{"formula": "CrFeTe2(10-10)", "sg": "P-3m1", "case": "13.9 Å film", "xc": "SevenNet-l3i5 (machine-learned potential)", "surface energy [J/m²]": 0.38}
{"formula": "Cd5S3SeTe", "sg": "R3m", "case": "As substituting for Te, 1 in 4", "xc": "PW91", "remark": "doubtful: it includes the strain energy of another functional's geometry", "ΔE_sub [eV]": 0.84}
{"formula": "MoReS4", "sg": "C2/m", "xc": "rev-vdW-DF2", "average volume per atom [Å3/atom]": 17.6}
{"formula": "MnBi", "sg": "P6_3/mmc", "xc": "MACE-MPA-0 (machine-learned potential)", "E_f [eV/atom]": 0.15, "experiment": "formation enthalpy -19.61 kJ/mol (powder)"}
{"formula": "galena (PbS)", "sg": "Fm-3m", "case": "(110) surface, 12.5 Å film", "xc": "LDA", "surface energy [J/m²]": 0.50}
{"formula": "Zn2SSe", "sg": "P3m1", "case": "In substituting for Zn (next to 1 S and 3 Se), 1 in 18", "xc": "HSE06", "largest single-site spin moment (m_max) [Bohr magnetons]": 0.149}
{"formula": "YTaSi2", "sg": "Pmc2_1", "xc": "LDA+SOC", "electronic DOS in a window of about ±0.4 eV centered on the Fermi energy [states/eV per atom]": 0.341}
{"formula": "AgTcO4(001)", "sg": "I4_1/a", "case": "11.1 Å film", "xc": "PBE", "ionisation energy [eV]": 6.84}
{"formula": "Hf3Ru3As2P", "sg": "P3", "case": "Pb-on-As substitution (next to 3 Hf and 6 Ru), 1 in 6", "xc": "PBEsol", "unit cell dimension a [Å]": 6.469, "c [Å]": 3.939, "average distance from the impurity site to the 9 nearest atoms [Å]": 2.737, "lattice volume change on a per-atom basis [%]": 2.581}
{"formula": "wolframite InTaO4(001)", "case": "10.3 Å film", "xc": "HSE06", "CBM depth below vacuum [eV]": 3.45}
{"formula": "InLiO", "sg": "P4/mmm", "case": "neutral In-on-Li antisite, 24-atom cell", "xc": "PBEsol", "mean radial shift ⟨Δr⟩ of the defect's first neighbours (negative if inward) [Å]": 0.021, "maximum host-atom displacement [Å]": 0.084}
{"formula": "BeZnO2(11-20)", "sg": "P3m1", "case": "5.9 Å film", "xc": "HSE06", "CBM depth below vacuum [eV]": 3.07}
{"formula": "LaBiO2I2", "sg": "P4mm", "xc": "r2SCAN+rVV10", "average volume per atom [Å3/atom]": 25.4}
{"formula": "elpasolite Cs2KScCl6(110)", "case": "11.7 Å film", "xc": "PBE", "CBM depth below vacuum [eV]": 2.89}
{"formula": "TiHf2NbO8", "sg": "C2/m", "xc": "SevenNet-0 (machine-learned potential)", "E_f [eV/atom]": -3.14}
{"formula": "2H-SnS2", "sg": "P-3m1", "case": "sheet, 2 layers", "xc": "LDA (VWN)", "calculated smallest valence-to-conduction band gap at the same k-point [eV]": 1.563, "experiment": "bulk SnS2 (CdI2 type, P-3m1): smallest direct gap 2.88 eV (single crystal, forbidden direct transitions, optical absorption)"}
{"formula": "Rb4F2BrCl", "sg": "P4/m", "xc": "r²SCAN", "bulk elastic modulus [GPa]": 17}
{"formula": "stishovite (SiO2)", "sg": "P4_2/mnm", "case": "(100) surface plane, 8.4 Å film", "xc": "HSEsol", "CBM depth below vacuum [eV]": 3.48, "experiment": "SiO2 (phase not stated): electron affinity 0.9 eV"}
{"formula": "CsI", "sg": "Fm-3m", "xc": "r²SCAN", "remark": "doubtful: it includes the strain energy of another functional's geometry", "E_f [eV/atom]": -1.91, "experiment": "CsI (Pm-3m): formation enthalpy -337 kJ/mol, or -1.75 eV/atom (298 K)"}
{"formula": "Ta2NbN3", "case": "thin (10-10)-oriented layer, about 14 Å thick (on the ordered crystal's own axes), with P for the outermost N", "xc": "PBEsol", "electronic DOS in a window of about ±0.2 eV centered on the Fermi energy [states/eV per atom]": 0.351}
{"formula": "Pb2ZrTiO6(010)", "sg": "Amm2", "case": "8.0 Å film", "xc": "PBEsol", "surface energy [J/m²]": 0.76}
{"formula": "BiSbTe3", "sg": "P2/m", "case": "two-dimensional crystal, 2 layers", "xc": "HSE06", "calculated band-gap energy [eV]": 0.70}
{"formula": "WMo3(010)", "sg": "Immm", "case": "4.4 Å film", "xc": "PBEsol", "surface energy [J/m²]": 3.12}
{"formula": "LaPd2Sb2(100)", "sg": "P4/nmm", "case": "4.6 Å film", "xc": "LDA", "electronic DOS in a window of about ±0.2 eV centered on the Fermi energy [states/eV per atom]": 0.588}
{"formula": "T′-phase La2CuO4(100)", "case": "6.0 Å film", "xc": "MACE-MPA-0 (machine-learned potential)", "surface energy [J/m²]": 0.95}
{"formula": "CaTlScN2", "sg": "R3m", "case": "(11-20) surface, 5.1 Å film", "xc": "PBEsol", "CBM depth below vacuum [eV]": 2.57}
{"formula": "Mg2AsBr", "sg": "R3m", "case": "neutral Br vacancy, 28-atom cell", "xc": "PBEsol", "total spin moment ms of the cell [Bohr magnetons]": 0.992, "largest single-site spin moment (m_max) [Bohr magnetons]": 0.030}
{"formula": "Fe3Ni4", "sg": "R3m", "case": "Mo-on-Fe substitution (site 2 of 3), 8.33% Mo", "xc": "PBE", "electronic DOS in a window of about ±0.4 eV centered on the Fermi energy [states/eV per atom]": 1.235, "spin polarization around the Fermi energy [%]": -44.19, "total spin moment ms of the cell [Bohr magnetons]": 34.34, "largest single-site spin moment (m_max) [Bohr magnetons]": 2.535}
{"formula": "TiAlO3", "sg": "R3c", "case": "neutral Ti-on-Al antisite defect, 40-atom cell", "xc": "PBEsol", "mean radial shift ⟨Δr⟩ of the defect's first neighbours (negative if inward) [Å]": 0.153, "maximum host-atom displacement [Å]": 0.175}
{"formula": "GdScO3", "sg": "Pnma", "xc": "HSE06", "calculated band-gap energy [eV]": 6.07}
{"formula": "Ga2AlAsSb2(100)", "sg": "Imm2", "case": "8.6 Å film", "xc": "PBE", "ionisation energy [eV]": 4.70}
{"formula": "HfSnS4", "sg": "C2/m", "xc": "PBE+D3(BJ)", "unit cell dimension a [Å]": 13.12, "b [Å]": 3.627, "c [Å]": 6.364, "volumetric mass density [g/cm3]": 5.276, "⟨dNN⟩ [Å]": 2.551, "cell angle beta (conventional cell) [degrees]": 117.8}